DSH predicts that rhombohedral Hf$_2$Fe$_3$As$_2$ in R3m has a calculated band gap of 1.0 eV.
BEEF-vdW gives ScFeSiSe in C2/m (2 + 2 superlattice) a density of states within about 0.4 eV of the Fermi energy of 0.518 states/eV per atom, a spin polarisation near the Fermi level of -49.67 % and a maximum local spin moment of 2.730 Bohr magnetons.
TASK predicts that tetragonal Dy$_2$VAsO$_8$ in I$\bar{4}$m2 (1/1 SL) has a maximum local spin moment of 4.836 Bohr magnetons.
HSE06 hybrid DFT gives orthorhombic IrPtSi$_2$ in Pmc2$_1$ (3/3 SL) a calculated band gap of 0.0 eV.
r2SCAN meta-GGA gives Zn2C3 in C2/m a D$_{calc}$ of 4.773 g cm⁻³, an avg. NN distance r$_{NN}$ of 1.624 angstrom, a unit-cell edge length a of 6.157 angstrom, a unit-cell parameter b of 3.595 angstrom, a c of 5.756 angstrom and an angle β between the conventional lattice vectors a and c of 114.3 deg.
rSCAN predicts that rhombohedral Cr$_3$Mo$_3$Si$_2$ in R32 (1/1 SL) has a density of states within about 0.4 eV of the Fermi energy of 0.602 states/eV per atom.
r2SCAN meta-GGA predicts that tetragonal NbVRu$_4$Zn$_2$ in P4/mmm (2/2 SL) has a D$_{calc}$ of 10.07 g cm⁻³, an avg. NN distance r$_{NN}$ of 2.622 angstrom, a unit-cell edge length a of 3.076 angstrom, a c of 23.65 angstrom, an average nearest-neighbor distance around V (CN = 8) of 2.599 angstrom and an average nearest-neighbor distance around Nb (CN = 8) of 2.665 angstrom.
DFT (PBEsol) predicts that trigonal Au$_4$In$_4$SnBi in P3m1 (1/1 SL) (remark: doubtful: differences from other cells or methods may come from unequal k-meshes, smearings or other settings) has a density of states within about 0.4 eV of the Fermi energy of 0.424 states/eV per atom.
DFT (PBEsol) predicts that monoclinic BaCaSTe in P2$_1$/m has a V/N of 31 A^3/atom.
In the lab, VB2 (P6/mmm) shows a formation enthalpy of -212 kJ/mol, or -0.733 eV per atom (at 298 K, by solute-solvent drop calorimetry). rSCAN gives AlB2-type VB2 in P6/mmm (remark: doubtful: it includes the strain energy of another functional's geometry) an E$_{form}$ of -0.8 eV atom⁻¹.
TM gives MgCo2Zn3Si2 in P3m1 (remark: doubtful: it includes the strain energy of another functional's geometry) an E$_{form}$ of -0.3 eV atom⁻¹.
DFT-LDA gives tetragonal TaTi in P4/mmm (3/3 SL) a V/N of 17 A^3/atom.
r2SCAN+rVV10 gives orthorhombic TaSnS$_3$Se in Pmc2$_1$ a V/N of 23 A^3/atom.
In experiments on UAsS (P4/nmm), the saturation moment per atom is 0.39 μB (4.2 K, spontaneous moment from easy-axis magnetisation). OFR2 gives tetragonal UAsS in P4/nmm a magnetic moment of 0.8 Bohr magnetons per atom.
HSE06 hybrid DFT predicts that orthorhombic BaPt$_2$Ag$_2$Au in Cccm has a V/N of 21 A^3/atom.
DFT-LDA gives tetragonal Y$_2$FeAg in P4/mmm a density of states within about 0.4 eV of the Fermi energy of 0.756 states/eV per atom and a maximum local spin moment of 0.000 Bohr magnetons.
HSE06 hybrid DFT predicts that BaSrCaMg in P4mm (1 + 1 superlattice) has a density of states within about 0.4 eV of the Fermi energy of 0.941 states/eV per atom and a highest zone-center phonon frequency of the computed cell of 159.2 1/cm.
HISS gives BaAuSn in Pnma a density of states within about 0.4 eV of the Fermi energy of 0.498 states/eV per atom.
vdW-DF2 predicts that MnPd2Pt2Ni3 in I4mm (1 + 1 superlattice) (remark: doubtful: it includes the strain energy of another functional's geometry) has an E$_{form}$ of 0.0 eV atom⁻¹.
r2SCAN+SOC predicts that rhombohedral Ba$_3$PtAu$_8$ in R$\bar{3}$m (remark: doubtful: it includes the strain energy of another functional's geometry) has an E$_{form}$ of -0.6 eV atom⁻¹.
HSE12s predicts that monoclinic LaYIr$_2$AlGa$_2$ in Cm (2/2 SL) has a density of states within about 0.4 eV of the Fermi energy of 0.406 states/eV per atom.
MS0 predicts that LuScH2Br4 in P-6m2 (1 + 1 superlattice) (remark: doubtful: it includes the strain energy of another functional's geometry) has an E$_{form}$ of -1.6 eV atom⁻¹.
r2SCAN+D4 gives monoclinic BaSrCu$_2$Si$_4$ in C2/m (2/2 SL) a V/N of 20 A^3/atom.
PET-OMat-S (machine-learned potential) predicts that orthorhombic FeNi$_4$Pt in Amm2 has a Θ$_D$ (elastic) of 415.3 K.
HSE06 hybrid DFT gives TiGaRuIr in R-3m (2 + 2 superlattice) a calculated band gap of 1.0 eV.
WC predicts that rhombohedral RbScSe$_2$ in R3m (remark: doubtful: it includes the strain energy of another functional's geometry) has an E$_{form}$ of -1.6 eV atom⁻¹.
HSE12 gives an atomically thin sheet of GaTeSiAs (parallel bilayer, Te-on-Si stacking) a calculated minimum direct energy gap of 1.714 eV.
MACE-MPA-0 (machine-learned potential) gives tetragonal Ta$_2$Ni$_3$ in P4/nmm a V/N of 14 A^3/atom.
DFT (PBEsol) gives LaAmI6 in P-6 (1 + 1 superlattice) an E$_{form}$ of -1.6 eV atom⁻¹.
HLE16 gives tetragonal AgGa$_3$P$_2$Se$_2$ in P$\bar{4}$m2 a CBM effective mass of 0.16 m₀.
SevenNet-0 (machine-learned potential) predicts that orthorhombic Ti$_2$ZnO in Cmcm has a compression modulus of 121 GPa.
r2SCAN meta-GGA predicts that trigonal Na$_2$SrSeS in P$\bar{3}$m1 (4/4 SL) has a V/N of 26 A^3/atom.